Computed values

NaGd2Te3 in C2/m, (10-1) surface; r²SCAN; work function: 3.11 eV
Ca2Ti3O8 in C2/m; r2SCAN+rVV10; largest acousto-optic figure of merit for longitudinal sound: 0.88 10⁻¹⁵ s³/kg; largest Brillouin figure n⁷p²/ρv: 161.8 10⁻⁹ m² s/kg; change of the mean refractive index with pressure: 1.51 10⁻³ per GPa; largest stress-optic coefficient: 12.8 per TPa
LiNi4O8 in C2/m, temperature: 300; Boltzmann equation in r2SCAN+U; mean width of the phonons, as a share of their frequency, at 300 K by the Boltzmann equation in r2SCAN+U: 3.58 %; share of the lattice thermal conductivity that is tunnelling between modes at 300 K by the Boltzmann equation in r2SCAN+U: 9.35 %
Hf3PtC in Cmcm; r²SCAN; density: 14.51 g/cm³; energy above competing phases: -23 meV/atom; cohesive energy: 7.46 eV/atom; states at Fermi level: 0.47 per eV per atom
HgZn3Te4 in Pmn21; r²SCAN; net moment: 0.00 μB/atom
RbBa2Bi2O7 in I4mm; r²SCAN; energy of formation: -1.89 eV/atom
A-type La2O3; HSE06; volume: 16.3 Å³/atom; vs measured: La2O3 (Ia-3): volume = 18.62 Å³/atom (diffraction)
Zr2BBr2 in R-3m; r²SCAN; plasma energy in r2SCAN: 3.50 eV; resistivity at 300 K of a square wire 8 nm wide in r2SCAN: 34.8 μΩ cm; phonon-limited resistivity at 77 K by Ziman's formula: 3.88 μΩ cm; Drude lifetime of the electrons at 300 K in r2SCAN: 12.2 fs; rise of the phonon-limited resistivity with temperature at 300 K in r2SCAN: 0.418 % per K; ratio of the highest to the lowest resistivity by direction in r2SCAN: 83.74
TaNbC2 in R-3m, spin-orbit: if heavy; the Boltzmann equation for a metal (r2SCAN, scaled by Ziman's formula, with PBEsol's spin-orbit correction); phonon-limited resistivity at 77 K by Ziman's formula in r2SCAN, with any correction for spin-orbit coupling: 3.25 μΩ cm
Mg3MoO6 in R-3; r2SCAN+rVV10; static permittivity: 24.7
chalcopyrite CuBSe2 in I-42d; DD-RSH-CAM with spin-orbit coupling; calculated band gap: 2.59 eV
Cu2MgSiS4 in I-42m; r2SCANh; energy of formation: -0.89 eV/atom
Cu2CdSnTe2S2 in C2; r2SCAN+rVV10, Reuss's bound at 300 K; Reuss bulk modulus at 300 K by r2SCAN: 59.6 GPa
BaLu2O4 in Pnma; HSE06; calculated least direct gap: 4.70 eV; calculated band gap with spin-orbit coupling: 4.68 eV
Sc4Bi3Te in Pmm2; r2SCAN+rVV10; net moment: 0.00 μB/atom
Sc3GaO in Pm-3m; r2SCAN+rVV10; volume: 16.2 Å³/atom
BeZnSi2As4 in I-4, temperature: 600, bands: hse06, doping: 19; Boltzmann transport at a constant relaxation time (r2SCAN's bands fitted to HSE06's, with spin-orbit coupling); Seebeck coefficient with 10¹⁹ holes per cm³ at 600 K from the bands alone: 379 μV/K; conductivity mass with 10¹⁹ holes per cm³ at 600 K: 0.48 mₑ; complexity factor with 10¹⁹ holes per cm³ at 600 K: 2.8; peak power factor with holes at 600 K for 10 fs: 33.2 μW/(cm K²); peak power factor with holes at 600 K for 10 fs along the best axis: 33.3 μW/(cm K²); ratio of the best axis's peak power factor with holes at 600 K to the worst axis's at that doping: 1.0
CuZn3InS5 in C2221; r²SCAN; density: 4.40 g/cm³; energy above competing phases: 4 meV/atom; cohesive energy: 3.38 eV/atom
Lu2O2S in P-3m1, (0001) surface; r²SCAN; surface energy: 1.12 J/m2
Si2BAs in I-42d; HSE06; calculated band gap: 0.63 eV
permingeatite (Cu3SbSe4); r2SCAN+rVV10; energy of formation: -0.22 eV/atom; vs measured: formation enthalpy = -178 kJ/mol (at 298 K, by electromotive force measurements)
La3Pt4In7 in C2/m; r²SCAN; net moment: 0.00 μB/atom
Cu3Si in P63/mmc; r²SCAN; phonon-limited resistivity at 300 K along the best direction: 5.47 μΩ cm
Pr2Ga in Pnma; r2SCAN+rVV10; energy of formation: -0.46 eV/atom
Y3Zr2Sb3 in P63/mcm; r²SCAN; volume: 25.3 Å³/atom
Cu2SiS3 in Cmc21; strained cells' stresses (r2SCAN); longitudinal modulus, as AMSET was given it: 142 GPa
CsPt2Bi2 in I4/mmm; r2SCAN+rVV10; volume: 30.3 Å³/atom
Ba4SnSb in I41/amd, (110) surface; r²SCAN; surface energy: 0.45 J/m2
Ag2ZnGeS4 in Pc; r²SCAN; calculated band gap: 1.55 eV; vs measured: Ag2ZnGeS4 (phase not stated): band gap = 2.5 eV (powder)
Mo3As2O12 in P21/c; HSE06; calculated least direct gap: 4.34 eV; calculated band gap with spin-orbit coupling: 4.28 eV; density: 3.94 g/cm³; energy above competing phases: 57 meV/atom
D019 Co3Pt; r²SCAN; net moment: 1.51 μB/atom
α-LiFeO2-type LiInO2; strained cells' levels (r2SCAN, without spin-orbit coupling); holes' deformation potential: 1.5 eV